Compound; Symmetry; System; observed; Method; Remark; Electron work function [eV]
trigonal RuIr2; P-3m1, No. 164; (0001) face, 13.4 Å thin film; -; PBE; -; 5.28
monoclinic ordered Ta0.4Nb0.6N; C2, No. 5; (100) face, 15.5 Å thin film; -; TPSS; -; 3.07
2H-TaS2; P63/mmc; sheet, 1 layer; TaS2 (P63/mmc): work function 5.6 eV; AM05; -; 5.87
RhCo; -; thin (001)-oriented layer, t_film ≈ 8 Å, surface ∥ parent {10-11}_hex, Ru replacing the outermost Co; -; PBEsol; -; 5.21
monoclinic MoReS2Se2; Cm, No. 8; nanosheet, number of layers: 1; -; PBE+rVV10L; doubtful; 4.12
NaCl-type AlAs; -; (001) face, 7.9 Å thin film; -; MS2; -; 4.83
D023 HfAl3; -; (100) face, 6.0 Å thin film; -; r2SCAN+rVV10; -; 4.47
rhombohedral ThPb; R-3m, No. 166; (11-20) face, 5.2 Å thin film; -; PBEsol; -; 3.34
VB; -; thin (001)-oriented layer, ~9 Å thick, outermost V replaced by Ni; -; PBE; -; 5.22
WGeSi; -; thin (010)-oriented layer, ~8 Å slab cut parallel to the {001} planes of the tetragonal parent structure; -; PBE; -; 4.32
orthorhombic PdNiGeSi; Pmm2, No. 25; (110) face, 9.3 Å thin film; -; r²SCAN; -; 4.75
delta-WN; P-6m2, No. 187; (11-20) face, 5.7 Å thin film; WN (phase not stated): work function 5 eV (capacitor top electrode material); LDA; -; 4.70
orthorhombic Fe3Co; Cmmm, No. 65; (010) face, 4.0 Å thin film; -; PBEsol; -; 3.88
1T-CrTe2; P-3m1; sheet, 2 layers; -; LDA; -; 5.30
Li2AgCd; F-43m; (110) surface, 11.4 Å film; -; PBEsol; -; 3.77
Cu2Al3; -; thin (0001)-oriented layer, ~10 Å thick, outermost Al replaced by Sn; -; PBEsol; -; 4.23